First-principles data

Crystal & Symmetry & System & Functional & Calculated bandgap [eV] & experiment \\
\hline
ordered In0.5Ga0.5N & R3m & - & PBE0-1/3 & 2.55 & In0.5Ga0.5N (alloy, wurtzite, P63mc): band gap = 1.75 eV (film, 295 K, optical absorption) \\
V2AlC MAX phase & - & -1.5% equibiaxial strain in (10-10), other strain components zero & HSE06 & 0.00 & unstrained V2AlC (MAX phase, P63/mmc): band gap = 0 eV (a metal, no gap) \\
Ge2Si3 & R-3m & - & HSE12s+SOC & 1.01 & - \\
Mg5Y & Cmmm & - & HSE12s & 0.00 & - \\
ordered Ga0.5Al0.5N & Cm & - & evGW@r²SCAN & 4.99 & - \\
AgZnAsO4 & I-4 & +1.5% (001) biaxial strain & HSE06 & 2.84 & - \\
NaCl-type SrO & - & - & LDA & 3.07 & band gap = 5.7 eV \\
MgRh5 & P-62m & on the lattice of MgCu5 & LDA & 0.00 & - \\
BaSrAg2Sb2 & P-3m1 & - & HISS & 0.65 & - \\
InAl2NP2 & Imm2 & +3% (001) biaxial strain & PBE0-1/3 & 2.95 & - \\
ordered Zr0.5Hf0.5V2 & F-43m & - & HSE06 & 0.00 & - \\
Rh & R-3m & - & HSE12 & 0.00 & Rh (Fm-3m): band gap = 0 eV (a metal, no gap) \\
CaIn2TiO6 & R3 & - & evGW@r²SCAN & 4.83 & - \\
hexagonal BN & - & ε_[1-100] = +3.6%, uniaxial & evGW0@r²SCAN & 5.86 & unstrained BN (h-BN, P63/mmc): band gap = 6.1 eV \\
Hf2TiSe4S2 & C2/m & - & HSE06+D3(BJ) & 0.84 & - \\
SrMgZnGa2 & I-4m2 & - & rev-vdW-DF2 & 0.00 & - \\
CoGa2 & P4/mmm & - & rMGGAC & 0.00 & - \\
Ca2MgPAs & Cmc21 & +2.4% equibiaxial strain in (010), other strain components zero & r2SCAN & 1.68 & - \\
RbYS2 & P63/mmc & - & vdW-DF-cx & 2.27 & RbYS2 (R-3m): band gap = 4.04 eV (doped, band edge in photoluminescence excitation) \\
Ni2Al & Cmc21 & at 5 gigapascals & HSE06 & 0.00 & - \\
MgPb4S5 & Immm & - & HSE06 & 0.89 & - \\
KBrCl2 & R-3m & - & HSE06 & 3.62 & - \\
BaIn2TeSe3 & C2 & -2% (100) biaxial strain & PBEsol & 1.44 & - \\
Sr6In2GaSi3 & C2 & - & PBEsol & 0.00 & - \\
MgIr2 & Fd-3m & - & HSE06 & 0.00 & - \\
ZnCd3Sb8 & P1 & - & PBEsol & 0.52 & - \\
ZnGeAs2 & I-42d & in the ZnGeP2 lattice & GW (G0W0 from r²SCAN) & 1.39 & unstrained ZnGeAs2 (I-42d): band gap = 1.15 eV \\
orthorhombic LaLuO3 & - & uniaxial [100] strain of +2%, laterally clamped & PBEsol+D3(BJ) & 4.08 & unstrained LaLuO3 (perovskite, Pnma): optical gap = 5.6 eV \\
VTi2SiC4 & P3m1 & in the TaTi2SiC4 lattice & r2SCAN & 0.00 & - \\
CaSnN2 & P4/nmm & - & TASK & 1.62 & CaSnN2 (R-3m): band gap = 2.3 eV (UV-vis diffuse reflectance) \\
Cd2Sn2AsSb3 & C2 & ε_[100] = -1.5%, uniaxial & SCAN & 0.00 & - \\
Mg2ZnO3 & Immm & ε_[001] = +0.8%, uniaxial & HSE06 & 4.68 & - \\